DFT results

Crystal	Symmetry	Case	expt.	Method	Remark	Result
pyrite-type CdO$_{2}$	-	-3.6% (110) biaxial strain	-	r2SCAN+D3(BJ)	-	energy relative to the unstrained cell 16.37 meV/atom; mean in-plane stress, positive in tension -5.826 GPa
Rh$_{2}$ZnIn	#123	-1% (110) biaxial strain	-	DFT (PBEsol)	-	computed band gap 0.00 eV
B20 RuSi	-	-	band gap 0.26 eV (electrical transport)	DFT (r2SCAN)	-	computed smallest direct gap 0.395 eV
Co$_{2}$PdPt$_{5}$	#139	uniaxial strain ∥ [001]: +2.4%, transverse dimensions constant	-	EAM (force field)	-	lowest optical phonon at the zone centre (negative if imaginary) 62.91 cm⁻¹
Co3PtN	Pm-3m	-	-	SevenNet-0 (machine-learned potential)	without LO-TO splitting	highest zone-center phonon 370 cm⁻¹
ZrCo$_{3}$B	#221	-	-	DFT (r2SCAN)	without LO-TO splitting	highest zone-center phonon 675 cm⁻¹
RbKNaAs	P63mc	-	-	rSCAN	-	hole mass (harmonic mean over directions) 0.937 m_e
CaZn5O6	P31m	-	-	DFT (PBEsol)	doubtful	mean electronic relative permittivity 4.622; mean lattice thermal conductivity at 300 K 12.46 W/(m K); lattice thermal conductivity across the c axis at 300 K 12.07 W/(m K); mean lattice thermal conductivity at 300 K with a single isotope of each element 13.01 W/(m K); long-wavelength refractive index (mean over directions) 2.150
HgZn$_{5}$S$_{6}$	#21	-	-	hybrid DFT (HSE06)	-	computed smallest direct gap 2.637 eV
Pt4SnSi3S4	P1	-	-	DFT (r2SCAN)	-	density 8.956 g/cm³; mean distance to the nearest neighbour 2.323 Å; lattice constant a 5.855 Å; lattice constant b 5.901 Å; lattice constant c 5.967 Å; mean distance from Si to its 4 nearest neighbours 2.363 Å
cubic KZnF$_{3}$	-	under an applied pressure of 10 GPa	KZnF3 (Pm-3m) at ambient pressure: volume 13.29 Å³/atom (diffraction)	hybrid DFT (HSE06)	-	volume 12.3 Å³ per atom
MgBiSbF12	P1	+1.5% biaxial strain in the (001) plane	-	HSE06+D3(BJ)	-	computed smallest direct gap 5.261 eV; energy relative to the unstrained cell 1.041 meV/atom; mean in-plane stress, positive in tension 0.798 GPa
Ti$_{2}$PtAl$_{3}$	#65	-	-	DFT (r2SCAN)	-	phonon-limited resistivity at 300 K 25.3 μΩ cm
NbTaB2	Pmc21	-	-	DFT (LDA)	-	density of states within about 0.2 eV of the Fermi level 0.205 states/eV per atom
Zr3AgAu5Al3	Imm2	-	-	r2SCAN+rVV10	-	volume 17.9 Å³ per atom
sinoite (Si$_{2}$N$_{2}$O)	-	+3.38% shear, axes [001] and [100]	unstrained Si2N2O (sinoite, Cmc21): refractive index 1.855 (at 589 nm, middle principal value)	DFT (r2SCAN)	-	lowest optical phonon at the zone centre (negative if imaginary) 184.6 cm⁻¹; mean electronic relative permittivity 3.196; long-wavelength refractive index (mean over directions) 1.788